Formula & Symmetry & System & Method & Remark & Result & observed \\
\hline
Co1 Ni4 Pt3 & P4/mmm & - & r2SCAN & - & bulk modulus 230 GPa & - \\
Mg2Zn3Te5 & I4/mmm & - & r2SCAN & - & calculated electronic band gap 0.00 eV & - \\
MgBe2N2 & P-3m1 & - & PET-OMAD-S (machine-learned potential) & - & volume per atom 7.6 A^3/atom & volume 7.70 Å³/atom (diffraction) \\
Al5 Ru1 & Pmmm & - & MACE-MPA-0 (machine-learned potential) & - & modulus of rigidity (Hill average) 51.99 GPa; Hill Young's modulus E$_{H}$ 136.9 GPa; Voigt-Reuss-Hill Poisson ratio ν$_{VRH}$ 0.317; speed of sound (longitudinal, polycrystalline) 6.685 km s⁻¹; v$_{t}$ (polycrystal) 3.461 km s⁻¹; θ$_{D}$ from elastic constants 467.2 K & - \\
Na2 Rb2 S3 Se1 Zr1 & P1 & - & PBEsol & - & modulus of rigidity (Hill average) 4.98 GPa; Hill Young's modulus E$_{H}$ 13.09 GPa; Voigt-Reuss-Hill Poisson ratio ν$_{VRH}$ 0.314; speed of sound (longitudinal, polycrystalline) 2.684 km s⁻¹; v$_{t}$ (polycrystal) 1.396 km s⁻¹ & - \\
CrB-type VB & - & - & HSE06 & doubtful: it includes the strain energy of another functional's geometry & formation energy per atom -1.00 eV atom⁻¹ & formation enthalpy -138.49 kJ/mol (298 K) \\
Ca1 Mg2 O8 P2 & R$\bar{3}$ & - & r²SCAN+D4 & - & volume per atom 10.5 A^3/atom & - \\
Au2 O3 S1 Y2 & Pm & - & PBEsol & - & formation energy per atom -1.94 eV atom⁻¹ & - \\
Te4 W3 & P6$_{3}$/m & - & PET-MAD-S 1.6 (machine-learned potential) & - & lowest optical-branch frequency at the BZ center (negative for an imaginary mode) 51.18 1/cm & - \\
Al1 Te1 & Fm$\bar{3}$m & in the GaTe lattice & OFR2 & - & density of states N(E) averaged over approximately E$_{F}$ ± 0.2 eV 0.446 states/eV per atom; average Fermi velocity 9.638 10⁵ m/s & - \\
Cs1 H1 S3 & P2$_{1}$ & - & TPSS & - & volume per atom 31.6 A^3/atom & - \\
Cs1 F6 Ge1 Li1 & P312 & ε$_{biax}$ = -3% in the (0001) plane & HSE06 & - & calculated minimum direct band gap 8.614 eV; strain energy E$_{s}$ 5.341 meV/atom; ⟨σ$_{∥}$⟩ (tension positive) -1.756 GPa & - \\